Calculated properties

crystal  symmetry  case  method  remark  formation energy per atom [eV per atom]  measured
TaNbC2  P-6m2  -  PBEsol  -  -0.56  -
Sc3GaN4  Pmmm  -  LDA  -  -1.79  -
Sn3Pb3Si2  P3m1  -  SCAN  doubtful: it includes the strain energy of another functional's geometry  0.23  -
ScB4As5  R3m  -  PBEsol  -  -0.03  -
WTeSe  -  nanosheet  r²SCAN+rVV10  doubtful: it includes the strain energy of another functional's geometry  -0.25  -
Zn3P2  Pn-3m  -  AM05  -  0.01  Zn3P2 (P42/nmc): formation enthalpy -160 kJ/mol, or -0.33 eV/atom (298 K, thermochemical tables)
SnPb3Te4  P4/mmm  -  PBE  -  -0.38  -
InScO3  R32  -  PBE  doubtful: it includes the strain energy of another functional's geometry  -2.54  -